## hexagonal Ba3ZnSb2O9 in No. 194
B3LYP results
volume: 14.9 Å³ per atom
expt.: volume = 14.29 Å³/atom (diffraction)